Calculated properties

When Th2O3Te (space group P4/nmm) is calculated with r2SCAN meta-GGA, the ΔH_f is -3.5 eV per atom. When SrLiBrCl2 (space group P6_3/mmc) is calculated with r2SCAN meta-GGA, the ΔH_f is -2.4 eV per atom. When the mercury tantalum sulfide HgTaS2 (space group Pbcm) is calculated with r2SCAN+rVV10, the ΔH_f is -0.9 eV per atom. When BrCl2 (space group Cmce) is calculated with r2SCAN+rVV10, the ΔH_f is -0.1 eV per atom. We ran r2SCAN meta-GGA on KZn2BO3Cl2 (space group R32) and found that its ΔH_f is -2.0 eV per atom. We ran r2SCAN+rVV10 on Pt2Pb intermetallic (space group I4/mmm) and found that its ΔH_f is 0.0 eV per atom. We ran r2SCAN+rVV10 on lithium iodide (LiI) (space group P6_3/mmc) and found that its ΔH_f is -1.4 eV per atom. When LiI (NaCl type, Fm-3m) is measured, the formation enthalpy is -64.6 kcal/mol (298 K). When Mg3PtAu2In3 intermetallic (space group P-62m) is calculated with DFT (PBE), the ΔH_f is -0.5 eV per atom. When ordered LiBr1.5Cl0.5O2 (space group P2) is calculated with r2SCAN+rVV10, the ΔH_f is -0.7 eV per atom. When Ca2La3Ge3 (space group P63/mcm) is calculated with DFT (PBEsol), the ΔH_f is -0.7 eV per atom. We ran r2SCAN meta-GGA on antimonyl iodide (SbOI) (space group P2_1) and found that its ΔH_f is -0.9 eV per atom. We ran vdW-DF-cx on Hg3Ga2Te5Br2 (space group Amm2) and found that its ΔH_f is -0.3 eV per atom. We ran r2SCAN meta-GGA on scandium monogermanide (ScGe) (space group Cmcm) and found that its ΔH_f is -0.9 eV per atom. We ran r2SCAN meta-GGA on the yttrium tin arsenide YSn3As4 (space group Pm-3m) and found that its ΔH_f is -0.4 eV per atom. When KAgCa2Cl6 (space group R3) is calculated with r2SCAN+rVV10, the ΔH_f is -2.3 eV per atom. We ran r2SCAN meta-GGA on the sodium tantalum sulfide NaTaS3 (space group Pnma) and found that its ΔH_f is -1.1 eV per atom. When ScBr3Cl6 (space group R-3) is calculated with r2SCAN+rVV10, the ΔH_f is -1.0 eV per atom. When CaNiN (space group P4/mmm) is calculated with r2SCAN meta-GGA, the ΔH_f is -0.7 eV per atom. When HfCaSiO5 (space group C2/c) is calculated with r2SCAN meta-GGA, the ΔH_f is -3.5 eV per atom. When PbSrGeSe4 (space group Ama2) is calculated with r2SCAN meta-GGA, the ΔH_f is -1.0 eV per atom. When Y2CoIn8 intermetallic (space group P4/mmm) is calculated with r2SCAN meta-GGA, the ΔH_f is -0.4 eV per atom. When RbIO3 (space group R3m) is calculated with r2SCAN meta-GGA, the ΔH_f is -1.0 eV per atom. When ordered K0.7Na0.3Cl (space group R-3m) is calculated with r2SCAN meta-GGA, the ΔH_f is -2.2 eV per atom. We ran r2SCAN+rVV10 on NaPb6Sn intermetallic (space group Fm-3m) and found that its ΔH_f is -0.1 eV per atom. We ran DFT (PBEsol) on CaAcN3 (space group Cm) and found that its ΔH_f is -0.9 eV per atom. We ran DFT (PBE) on Tl2PtTiS4 (space group I4/mcm) and found that its ΔH_f is -0.7 eV per atom. When thallium pyrovanadate (Tl4V2O7) (space group R-3m) is calculated with r2SCAN+rVV10, the ΔH_f is -1.8 eV per atom. We ran r2SCAN meta-GGA on Ba4LiN2F3 (space group C2/m) and found that its ΔH_f is -2.2 eV per atom. When the calcium iridium silicide Ca3Ir4Si4 (space group I-43m) is calculated with r2SCAN meta-GGA, the ΔH_f is -1.0 eV per atom. When Ra2ZnF6 (space group Fm-3m) is calculated with r2SCAN meta-GGA, the ΔH_f is -3.6 eV per atom. We ran r2SCAN+D4 on 2H-MoSe2 (space group P63/mmc) and found that its ΔH_f is -0.8 eV per atom. In the lab, it shows a formation enthalpy of -234.2 kJ/mol (powder, 298.15 K, fluorine-combustion calorimetry). We ran r2SCAN+rVV10 on the thallium indium gallium selenide TlIn2GaSe4 (space group I222) and found that its ΔH_f is -0.6 eV per atom.